## TiSe2O6 (#14), -1.5% isotropic strain within the (100) plane
SevenNet-0 (machine-learned potential) results
mean atomic volume: 14.9 Å^3/atom
experiment: unstrained TiSe2O6 (P21/c): volume = 13.75 Å³/atom (diffraction)

## stephanite (Ag5SbS4), -2% isotropic strain within the (010) plane
PBEsol results
longest S–X distance (X = first-shell neighbor): 2.859 Å
lattice strain perpendicular to the (010) planes: 2.508 %

## WMoTeSe3 (#1)
optB88-vdW results
remark: doubtful
me*: 0.59 mₑ

## nickel monosilicide (#216), at 12 GPa
PBE results
density of states N(E) averaged over approximately EF ± 0.2 eV: 0.450 states/eV per atom
mean Fermi velocity ⟨vF⟩: 8.882 10⁵ m/s